DFT results

When N substituting for O (site 1 of 4) in HfZrSi2O8 [P-4m2] (12.5% N) is calculated with revPBE, the calculated E_LUMO − E_HOMO is 0.468 eV.

When a slab model of the (0001) surface of SiO₂ (thickness ≈ 7 Å, Se substituted for the outermost O) is calculated with DFT-PBE, the E_vac − E_VBM is 6.43 eV.

We ran DFT-PBE on rutile MnF2 [P42/mnm] and found that its max. atomic spin moment ms is 4.883 Bohr magnetons. Experiment gives it an ordered moment of 5 μB (rutile, for Mn).

When an indium substitutional on tin (InSn) in monoclinic Ni₃Cd₂Sn₂ [C2/m, #12] (25% In substitution) is calculated with DFT (LDA), the electronic density of states near the Fermi level (within about 0.4 eV) is 0.629 states/eV per atom.

When a gallium substitutional on silicon (GaSi) (site 3 of 4) in monoclinic ordered TiSi₀.₈₇₅Ge₀.₁₂₅ [C2/m, #12] (substituted fraction x = 1/14) is calculated with DFT-PBEsol, the lattice parameter along the a axis is 8.295 Å, the length of lattice vector b is 7.270 Å, the lattice parameter c is 8.670 Å, the mean dopant-site bond length (CN = 12) is 2.744 Å and the atomic volume change ΔΩ/Ω0 is 0.470 %.

We ran DFT (r2SCAN) on a nitrogen substitutional on carbon (NC) (next to 4 Ti and 2 W) in orthorhombic Ti₃WC₂ [Ima2, #46] (substituted fraction x = 1/8) and found that its electronic density of states near the Fermi level (within about 0.4 eV) is 0.587 states/eV per atom.

We ran DFT (r2SCAN) on a neutral vacancy on the oxygen sublattice (VO) (site 3 of 6) in orthorhombic ordered Hf₀.₇₅Zr₀.₂₅O₂ [Pmm2, #25] (vs. pure elements, 24 atoms/cell) (remark: doubtful) and found that its ΔEf is 6.51 eV.

We ran PBE+D3(BJ) on a germanium substitutional on antimony (GeSb) in rhombohedral BiSbSeTe₂ [R3m, #160] (substituted fraction x = 1/7) and found that its lattice parameter along the a axis is 4.217 Å, its lattice parameter c is 29.49 Å, its mean dopant-site bond length (CN = 6) is 2.987 Å and its atomic volume change ΔΩ/Ω0 is -0.846 %.

We ran DFT (LDA) on a sheet of C [R-3m] (3 layers) (remark: doubtful) and found that its E_vac − EF is 4.52 eV. As measured, C (graphene monolayer, P63/mmc) has a work function of 4.4 eV (monolayer, UPS).

We ran optB88-vdW on a sheet of PtS2 [P-3m1] (4 layers) and found that its E_vac − E_VBM is 5.61 eV.

We ran DFT (r2SCAN) on a neutral Cr vacancy in spinel CdCr2Se4 [Fd-3m] (28-atom cell) and found that its mean radial displacement of the defect's first coordination shell (positive outward) is 0.086 Å and its displacement d_max of the most displaced host atom is 0.120 Å.

When Mo is calculated with DFT (r2SCAN), the bulk elastic modulus is 272 GPa. Measurements on Mo (Im-3m) find a bulk modulus of 261.2 GPa (bcc, polycrystal, 298 K).